Computed values

BLYP gives the Ti2TaNbC3 (11-20) surface (space group No. 160) (7.7 Å thick film) (remark: doubtful: it includes the strain energy of another functional's geometry) a γ_surf of 2.71 J/m².
PET-OMat-S+D3(BJ) (machine-learned potential) predicts that Ca3MgF8 (space group No. 71) has a mixing energy relative to MgF2 and CaF2 in the P42/mnm structure of 22.02 meV atom⁻¹.
GGA-PBEsol gives Sn3CdTe4 (space group No. 65) a mean density of states in a window of roughly ±0.4 eV centred on E_F of 0.233 states/eV per atom, a polycrystalline shear modulus in the Voigt-Reuss-Hill approximation of 22.41 GPa, an E_Hill of 58.42 GPa, a Poisson's ratio (Hill) of 0.304, an isotropic aggregate V_P of 3.414 km/s and a S-wave velocity of the polycrystalline material of 1.813 km/s.
GGA-PBEsol predicts that TiRu3Al2 (space group No. 65) has an enthalpy of formation of -0.71 eV per atom.
GGA-PBEsol predicts that a (110)-oriented film of SrLaAgIn (~8 Å thick) has a workfunction of 3.18 eV.
GGA-PBEsol predicts that Cr_{i}^{0} in TlCrC2O6 (space group No. 148) (supercell size: 30 atoms) (remark: doubtful: the cell isn't fully relaxed) has a total spin moment per cell of 15 μB and a highest spin magnetic moment among all atomic sites of 3.494 μB.
HSE predicts that the Mn2NiAl3 (110) surface (space group No. 123) (3.9 Å thick film) has a magnetic moment of 1.37 μ_B/atom.
r2SCAN+rVV10 gives Cr2Se2ClI (space group No. 25) a highest spin magnetic moment among all atomic sites of 3.015 μB.
rVV10 gives a 2D sheet of CaGe2As2 (space group No. 166) (3-layer) a VBM depth below vacuum of 3.99 eV.
GGA-PBEsol predicts that YCuO3 (space group No. 57) has an atomic volume of 11.9 Å^3/atom.
PET-MAD-S 1.6+D3(BJ) (machine-learned potential) predicts that PdP2S6 (space group No. 5) has an atomic volume of 20.6 Å^3/atom.
r²SCAN predicts that NbRuGe (space group No. 187) has a unit-cell edge length a of 4.269 angstrom and a unit-cell parameter c of 2.918 angstrom.
GGA-PBEsol predicts that Cl_{O} in La3GaO (space group No. 221) (1 of 8 replaced) has a substitution energy of 4.20 eV.
HISS predicts that Cl_{Br} in a sheet of ZrS2Br2 (3.57% Cl-doped) has a calculated largest gap near E_F of 2.914 eV and a calculated energy of the lowest unoccupied state relative to the highest occupied state of 2.914 eV.
GGA-PBEsol gives the (110) surface of HfMnIrRh (space group F-43m) (6.6 Å film) a workfunction of 4.56 eV.
PET-OMAD-S (machine-learned potential) gives Ag2Al (space group C2/c) an atomic volume of 16.0 Å^3/atom.
r²SCAN gives a (10-11)-oriented film of Ti2Ta (~9 Å thick, outermost Ti replaced by Hf) a workfunction of 4.32 eV.
GGA-PBEsol gives Al_{Ga} in Y3NiIn2Ga3 (space group No. 157) (1 of 9 replaced) a substitution energy of -0.02 eV.
rev-vdW-DF2 predicts that W6Si3CN2 (space group No. 3) (remark: doubtful: it includes the strain energy of another functional's geometry) has a mixing energy relative to W2SiN and W2SiC in the Pmm2 structure of -10.35 meV atom⁻¹.
r²SCAN gives Sr3Fe3Si2SbO14 (space group P321) (remark: not the ground state) a unit-cell edge length a of 8.327 angstrom and a unit-cell parameter c of 5.159 angstrom. When it is measured, a = 8.289, c = 5.144 Å (295 K, X-ray powder diffraction).
GGA-PBEsol predicts that Sn_{Cu}^{0} (site 2 of 4) in ScCu8Sn3 (space group No. 156) (supercell size: 36 atoms) has a mean density of states in a window of roughly ±0.4 eV centred on E_F of 0.369 states/eV per atom.
GGA-PBEsol gives H_{i}^{0} in AgBiW2O8 (space group No. 82) (pure-element reservoirs, 24-atom supercell) (remark: doubtful: the cell isn't fully relaxed) a defect formation enthalpy ΔH_f of 1.18 eV.
HLE17 gives the Cd2HgO3 (010) surface (space group No. 44) (10.8 Å thick film) a VBM depth below vacuum of 7.10 eV.
HSE gives Ge_{Ga} (site 1 of 3) in GaAlAsSb (space group No. 8) (1 of 9 replaced) (remark: doubtful: it includes the strain energy of another functional's geometry) a substitution energy of 1.40 eV.
r²SCAN gives LaAgIn5 (space group P4/mmm) a unit-cell edge length a of 4.874 angstrom and a unit-cell parameter c of 7.612 angstrom.
HSE gives V_{In}^{0} in PdIn2 (space group No. 140) (supercell of 24 atoms, under indium-rich conditions) (remark: doubtful: it includes the strain energy of another functional's geometry) a defect formation enthalpy ΔH_f of 1.19 eV.
PBEsol+DMFT gives the ScZrRu2 (110) surface (space group No. 225) (4.5 Å thick film) a largest long-lived d-shell local moment in the paramagnetic state of 0.141 μB, a max. instantaneous d moment of 1.483 μB and a quasiparticle mass renormalization of 1.136.
HSE gives Ta_{Pt}^{0} in TaPt (space group No. 129) (supercell of 32 atoms, under platinum-rich conditions) (remark: doubtful: it includes the strain energy of another functional's geometry) a defect formation enthalpy ΔH_f of 4.17 eV.
r²SCAN gives the Ni3Cu7 (110) surface (space group No. 12) (10.2 Å thick film) a calculated energy band gap of 0.00 eV.
GGA-PBEsol gives Zr2Pt2SnSi (space group No. 160) a bulk modulus of 156 GPa.
HSEsol predicts that the InBN2 (110) surface (space group No. 122) (7.9 Å thick film) has a calculated E_g^dir of 2.079 eV.
DFT-LDA predicts that Bi_{Te} in Cd2HgS2Te (space group No. 119) (1 of 5 replaced) (remark: doubtful) has a total spin moment per cell of 0.040 μB and a highest spin magnetic moment among all atomic sites of 0.011 μB.